First-principles data

crystal, space group, system, experiment, method, remark, result
LiNbO3-type lithium tantalate, -, -, -, DFT (r2SCAN), doubtful, direction-averaged hole mass m_h (harmonic mean) 1.905 m_0
GaInSeTe, -, "freestanding sheet, bilayer, 0° twist, Se at the hollow site", -, r2SCAN+D3(BJ), doubtful, ionization energy 5.06 eV
Ba₂O₆SnZr, P4/mmm, -, -, DFT (PBE), -, a 5.939 angstrom; length of lattice vector c 4.231 angstrom; mass density 6.460 g/cm³; mean nearest-neighbor separation 2.275 angstrom; mean interatomic distance between barium and its 12 nearest neighbouring atoms 2.977 angstrom
AgAuCuIn, Pmm2, 1/1 superlattice, -, DFT (r2SCAN), -, mass density 11.66 g/cm³; mean nearest-neighbor separation 2.799 angstrom; a 4.578 angstrom; b 6.276 angstrom; length of lattice vector c 4.789 angstrom; mean interatomic distance between silver and its 12 nearest neighbouring atoms 2.929 angstrom
Co₂Fe₂NiPd, P3m1, 1/1 superlattice, -, EAM (force field), -, elastic stiffness c44 47.32 GPa
WMoP2As2, Cm, -, -, LDA+SOC, -, "near-Fermi-level density of states (DOS, window half-width ≈ 0.4 eV) 0.247 states/eV per atom"
lead bromide, -, "freestanding sheet, bilayer, 0° twist, Br atop Br", -, HSE06@PBE, -, electron affinity (EA) 4.00 eV
LiCdB2, P-3m1, 2 + 2 superlattice, -, DFT (PBEsol), -, "near-Fermi-level density of states (DOS, window half-width ≈ 0.4 eV) 0.180 states/eV per atom"
cubic cesium tin bromide, -, -, -, DFT-LDA, -, cell volume per atom 36.7 Å³ per atom
PtSSe, -, "freestanding sheet, parallel-stacked bilayer, S on top of Se", -, DFT (r2SCAN), -, theoretical band gap 1.03 eV
NiRuSi₄, P4/mmm, 1/1 superlattice, -, PET-OMat-S (machine-learned potential), -, arithmetic mean of the Voigt and Reuss shear moduli 45.38 GPa; polycrystalline Young's modulus (Hill) 123.8 GPa
VSSe, -, "sheet, two layers, parallel, Se over V", -, revPBE, -, "near-Fermi-level density of states (DOS, window half-width ≈ 0.2 eV) 0.487 states/eV per atom; spin polarization P close to the Fermi level -2.13 %; max. atomic spin moment m_s 0.798 Bohr magnetons"
fcc nickel, -, -, "ordered moment 0.6 μB (fcc, for Ni, 0 K, neutron diffraction), plasma energy 4.88 eV (Drude fit by eye to infrared optical constants); Ni (Fm-3m): product of resistivity and mean free path 18.3 10⁻¹⁶ Ω m² (film, 295 K, by Fuchs' model, Fuchs-Sondheimer fit of resistivity against thickness)", DFT (PBE), -, "near-Fermi-level density of states (DOS, window half-width ≈ 0.4 eV) 1.551 states/eV per atom; spin polarization P close to the Fermi level -68.50 %; max. atomic spin moment m_s 0.650 Bohr magnetons; intraband plasma frequency ω_p (isotropic average) 6.987 eV; ρ × λ (directional average) 4.169 10⁻¹⁶ Ω m²"
InLiO, P4/mmm, -, -, DFT-LDA, -, "near-Fermi-level density of states (DOS, window half-width ≈ 0.4 eV) 0.178 states/eV per atom"
hexagonal titanium diboride, -, -, -, DFT (PBEsol), -, "near-Fermi-level density of states (DOS, window half-width ≈ 0.4 eV) 0.131 states/eV per atom"
As₂FeGaO₆, R3m, -, -, HSE03, not the ground state, theoretical band gap 2.62 eV
Al2SeS, -, "sheet, two layers, parallel, Se over a hollow", -, PBE+D3(BJ), doubtful, electron affinity (EA) 4.17 eV
gallium selenide, -, "freestanding sheet, bilayer, 0° twist, Se atop Se", -, rVV10, -, ionization energy 5.72 eV
Bi₂Se₂Te, -, "freestanding sheet, bilayer, one layer rotated by 180°, Se directly above Bi", -, PET-OMat-S+D3(BJ) (machine-learned potential), -, binding energy per unit area between the two layers 0.332 J/m2
AgPt, Pmmm, 3/3 superlattice, -, EAM (force field), -, cell volume per atom 15.8 Å³ per atom
Mn2AsP, Pmc21, 3 + 3 superlattice, -, WC, -, net magnetic moment μ 0.68 μB/atom
AlAsGaP, Pmm2, 2/2 superlattice, -, PBE+D3, -, theoretical band gap 1.52 eV
SSeW, -, "freestanding sheet, parallel-stacked bilayer, Se on top of W", -, PBE+D3(BJ), doubtful, electron affinity (EA) 4.73 eV
Al₂GaInO₆, Cm, 1/1 superlattice, -, DFT (r2SCAN), -, direction-averaged hole mass m_h (harmonic mean) 3.229 m_0
HfN₂Ti₂Zr, Pm, 1/1 superlattice, -, vdW-DF-cx, -, "near-Fermi-level density of states (DOS, window half-width ≈ 0.4 eV) 0.512 states/eV per atom"
Ag₂As₂EuSr, P3̄m1, -, -, PET-OMat-S (machine-learned potential), -, bulk modulus B_0 50 GPa
PdCo2Pt, C2/m, -, -, SCAN, -, "near-Fermi-level density of states (DOS, window half-width ≈ 0.4 eV) 0.938 states/eV per atom; spin polarization P close to the Fermi level -67.78 %; max. atomic spin moment m_s 2.053 Bohr magnetons"
SeSnTe, -, "freestanding sheet, parallel-stacked bilayer, Te on top of Sn", -, PBE+D3(BJ), -, "near-Fermi-level density of states (DOS, window half-width ≈ 0.2 eV) 0.398 states/eV per atom; binding energy per unit area between the two layers 0.367 J/m2"
Cd₂S₂SeTeZn₂, Fmm2, 1/1 superlattice, -, PET-OMAD-S (machine-learned potential), -, bulk modulus B_0 57 GPa
ZrSSe, -, "sheet, two layers, turned 180°, S over Se", -, PBE+D3(BJ), -, a 3.697 angstrom; mean nearest-neighbor separation 2.601 angstrom; geometric thickness (center to center of the outermost atoms) 9.518 angstrom; distance between the centres of the two layers 6.466 angstrom
AlAs₄Ga₂In, P4̄m2, 1/1 superlattice, -, DFT (PBEsol), -, electron effective mass 0.03 m_0
Sb₂Se₂Te, -, "freestanding sheet, bilayer, one layer rotated by 180°, Se directly above Sb", -, PBE+D3(BJ), -, a 4.086 angstrom; mean nearest-neighbor separation 2.906 angstrom; geometric thickness (center to center of the outermost atoms) 16.71 angstrom; distance between the centres of the two layers 9.737 angstrom